We ran r²SCAN+D3(BJ) on Ca2GeI6 (space group No. 166) (same cell size and shape as Sr2GeI6) (remark: without LO-TO splitting) and found that its highest optical phonon frequency at Γ is 217 cm^-1. We ran DFT (PBEsol) on Sc2ZnTiO6 (scandium zinc titanium oxide) (space group No. 148) and found that its volume per atom is 11.1 Å³ per atom. When lutetium oxide iodide (space group No. 129) is calculated with PET-OMat-S+D3(BJ) (machine-learned potential), the volume per atom is 21.9 Å³ per atom. When it is measured, the volume is 22.80 Å³/atom (293 K, diffraction). We ran DFT (r2SCAN) on cristobalite-like germanium(IV) selenide (space group No. 122) and found that its me* is 0.74 mₑ. We ran SOGGA on AgHg2GaSe4 (silver mercury gallium selenide) (space group No. 121) and found that its volume per atom is 26.2 Å³ per atom. We ran DFT (PBEsol) on intermetallic CuZn2Al (space group No. 59) and found that its volume per atom is 13.7 Å³ per atom. When quaternary Heusler SnNiCoMn ((001) in-plane biaxial strain of -0.5%) is calculated with DFT (r2SCAN) (remark: without LO-TO splitting), the highest optical phonon frequency at Γ is 238 cm^-1. When LiSc2TaO6 (space group R3) (+2.25% biaxial strain in the (0001) plane, other dimensions held) is calculated with QSGW, the theoretical smallest valence-to-conduction band gap at the same k-point is 7.577 eV. When Mg3SSeTe (space group No. 8) is calculated with mBEEF, the volume per atom is 27.1 Å³ per atom. When Ag3CoC6P6 (space group No. 162) is calculated with DFT (r2SCAN), the lowest optical-branch frequency at the BZ center (negative for an imaginary mode) is -49.80 cm^-1, the direction-averaged optical dielectric constant is 6.258 and the static refractive index n(0) averaged over directions is 2.502. When Li2MgCdSb2 (space group P-4m2) is calculated with revPBE0, the theoretical electronic band gap is 2.32 eV. We ran PET-MAD-S 1.6 (machine-learned potential) on zinc(II) oxide ((10-10) in-plane biaxial strain of +0.8%) and found that its energy relative to the unstrained structure is 0.943 meV atom⁻¹ and its avg. in-plane stress (+ = tension) is 1.546 GPa. We ran hybrid DFT (HSE06) on intermetallic La2AgMg (space group No. 38) and found that its volume per atom is 29.9 Å³ per atom. We ran hybrid DFT (HSE06) on Au2SbAsS4 (space group No. 1) ((010)-plane biaxial strain: -3%, cell clamped out of plane) and found that its theoretical smallest valence-to-conduction band gap at the same k-point is 2.160 eV. We ran DFT (r2SCAN) on CsLiHgF6 (cesium lithium mercury fluoride) (space group No. 149) and found that its volume per atom is 18.6 Å³ per atom. We ran DFT (r2SCAN) on intermetallic IrRh3 (space group No. 139) and found that its volume per atom is 13.8 Å³ per atom. When intermetallic K3RbAg2Bi2 (space group No. 6) is calculated with revPBE0, the theoretical electronic band gap is 1.90 eV. We ran PET-MAD-S 1.6 (machine-learned potential) on Fr3ScF6 (francium scandium fluoride) (space group No. 87) and found that its volume per atom is 24.2 Å³ per atom. When Al2CuAsS2 (space group No. 119) is calculated with DFT (PBEsol), the theoretical electronic band gap is 0.87 eV. When intermetallic MgYCu2 (space group No. 225) (same cell size and shape as MgYAu2) is calculated with DFT (PBEsol), the density of electronic states g(E) within roughly 0.2 eV on either side of the Fermi level is 0.864 states/eV per atom, the average Fermi velocity is 4.383 10⁵ m/s, the ħω_p (directional average) is 5.300 eV and the ρ × λ (directional average) is 9.716 10⁻¹⁶ Ω m². We ran SCAN on Mn2OsSn (space group F-43m) (on the lattice of Mn2FeSn) and found that its density of electronic states g(E) within roughly 0.2 eV on either side of the Fermi level is 0.554 states/eV per atom, its average Fermi velocity is 3.173 10⁵ m/s, its spin polarization ratio near the Fermi energy is -29.92 % and its max. atomic spin moment ms is 3.867 μ_B. We ran r²SCAN+D3(BJ) on Ca2PbBr6 (calcium lead bromide) (space group No. 12) (remark: doubtful) and found that its me* is 0.87 mₑ. When CsCdTlCl6 (cesium cadmium thallium chloride) (space group No. 149) ((0001) in-plane biaxial strain of +0.75%) is calculated with r²SCAN+rVV10, the volume per atom is 33.9 Å³ per atom. We ran WC on MgGeAs2O8 (space group No. 12) and found that its theoretical electronic band gap is 1.92 eV.